{"compound": "BaCaN₄Si₂", "space_group": "P2₁/c, no. 14", "method": "r²SCAN+rVV10", "shear modulus G [GPa]": 44, "Young's modulus E [GPa]": 118}
{"compound": "Ca₂Ni₂O₅", "space_group": "Pbam, no. 55", "method": "r²SCAN", "shear modulus G [GPa]": 63, "Young's modulus E [GPa]": 164}
{"compound": "NaSr4GdAg6(AsO4)6", "space_group": "P1", "method": "r²SCAN", "shear modulus G [GPa]": 26, "Young's modulus E [GPa]": 69}
{"compound": "BaCu₂Si", "space_group": "P6₃/mmc, no. 194", "method": "r²SCAN", "shear modulus G [GPa]": 28, "Young's modulus E [GPa]": 72}
{"compound": "kappa-Al₂O₃", "method": "r²SCAN", "shear modulus G [GPa]": 117, "Young's modulus E [GPa]": 298, "experiment": "Al2O3 (phase not stated): shear modulus 162 GPa (ceramic, high purity), Young's modulus 390 GPa (fiber)"}
{"compound": "PbS₂Sr", "space_group": "I4₁/amd, no. 141", "method": "r²SCAN+rVV10", "shear modulus G [GPa]": 32, "Young's modulus E [GPa]": 80}
{"compound": "F₂N₄Y₅", "space_group": "P-3m1, no. 164", "method": "r²SCAN+rVV10", "shear modulus G [GPa]": 94, "Young's modulus E [GPa]": 232}
{"compound": "Ru2Al3", "space_group": "I4/mmm", "method": "r²SCAN", "shear modulus G [GPa]": 121, "Young's modulus E [GPa]": 301}
{"compound": "AlCrFeO₄", "space_group": "P4₁22, no. 91", "method": "r²SCAN", "shear modulus G [GPa]": 90, "Young's modulus E [GPa]": 236}
{"compound": "AlCoTa", "space_group": "Imma, no. 74", "method": "r²SCAN", "shear modulus G [GPa]": 121, "Young's modulus E [GPa]": 300}
{"compound": "Hf₃N₅RbTi", "space_group": "R3m, no. 160", "method": "GGA-PBEsol", "shear modulus G [GPa]": 108, "Young's modulus E [GPa]": 269}
{"compound": "Ba₁₆O₂₀Ru₃", "space_group": "Immm, no. 71", "method": "r²SCAN", "shear modulus G [GPa]": 41, "Young's modulus E [GPa]": 106}
{"compound": "Ag₅Pd₄", "space_group": "I4/mmm, no. 139", "method": "r²SCAN", "shear modulus G [GPa]": 44, "Young's modulus E [GPa]": 118}
{"compound": "Hf5Ir2Cu3AlSn4", "space_group": "P1", "method": "r²SCAN", "shear modulus G [GPa]": 74, "Young's modulus E [GPa]": 187}
{"compound": "Ba₃O₁₂RbReV₂", "space_group": "P-3m1, no. 164", "method": "r²SCAN", "shear modulus G [GPa]": 14, "Young's modulus E [GPa]": 39}
{"compound": "Bi2CuSbO4(TeO3)2", "space_group": "P-1", "method": "r²SCAN", "shear modulus G [GPa]": 32, "Young's modulus E [GPa]": 73}
{"compound": "BeGe₂Pt₄Si", "space_group": "P2₁, no. 4", "method": "GGA-PBEsol", "shear modulus G [GPa]": 72, "Young's modulus E [GPa]": 192}
{"compound": "IrPt3Si2", "space_group": "Pmn21", "method": "r²SCAN", "shear modulus G [GPa]": 94, "Young's modulus E [GPa]": 250}
{"compound": "Nb₂Ni₁₄Ta₂TeTi", "space_group": "I4mm, no. 107", "method": "r²SCAN", "shear modulus G [GPa]": 72, "Young's modulus E [GPa]": 192}
{"compound": "Hf21TlGeC14Sb13", "space_group": "R3", "method": "r²SCAN", "shear modulus G [GPa]": 30, "Young's modulus E [GPa]": 73}
{"compound": "TaW2Mo", "space_group": "P1", "method": "r²SCAN", "shear modulus G [GPa]": 131, "Young's modulus E [GPa]": 339}
{"compound": "NiZr₃", "space_group": "Pnma, no. 62", "method": "r²SCAN", "shear modulus G [GPa]": 36, "Young's modulus E [GPa]": 96}
{"compound": "Ba₈F₂₃Li₆Mg₂N", "space_group": "Immm, no. 71", "method": "r²SCAN", "shear modulus G [GPa]": 48, "Young's modulus E [GPa]": 119}
{"compound": "Ga₅GeMoSc", "space_group": "Cmmm, no. 65", "method": "r²SCAN", "shear modulus G [GPa]": 69, "Young's modulus E [GPa]": 173}
{"compound": "monoclinic CuO", "space_group": "C2/c, no. 15", "method": "r²SCAN+U", "shear modulus G [GPa]": 29, "Young's modulus E [GPa]": 80, "experiment": "shear modulus 47 GPa (polycrystal, measured elastic data extrapolated to full density), Young's modulus 125 GPa (polycrystal, measured elastic data extrapolated to full density)"}
{"compound": "HfGe3O8", "space_group": "P-3m1", "method": "GGA-PBEsol", "shear modulus G [GPa]": 121, "Young's modulus E [GPa]": 300}
{"compound": "B₄BiHf₃Hg", "space_group": "P3m1, no. 156", "method": "GGA-PBEsol", "shear modulus G [GPa]": 67, "Young's modulus E [GPa]": 172}
{"compound": "GaI₄Tl", "space_group": "P2₁/c, no. 14", "method": "r²SCAN+rVV10", "shear modulus G [GPa]": 5, "Young's modulus E [GPa]": 13}
{"compound": "Nb2Al2GeSi", "space_group": "Pmma", "method": "r²SCAN", "shear modulus G [GPa]": 100, "Young's modulus E [GPa]": 244}
{"compound": "Sc5O2N3", "space_group": "C2/m", "method": "r²SCAN", "shear modulus G [GPa]": 154, "Young's modulus E [GPa]": 369}
{"compound": "Sr18Co12O35", "space_group": "P1", "method": "r²SCAN+U", "shear modulus G [GPa]": 51, "Young's modulus E [GPa]": 131}
{"compound": "As₂CdN₂Th₂Zn", "space_group": "R-3m, no. 166", "method": "r²SCAN+rVV10", "shear modulus G [GPa]": 52, "Young's modulus E [GPa]": 133}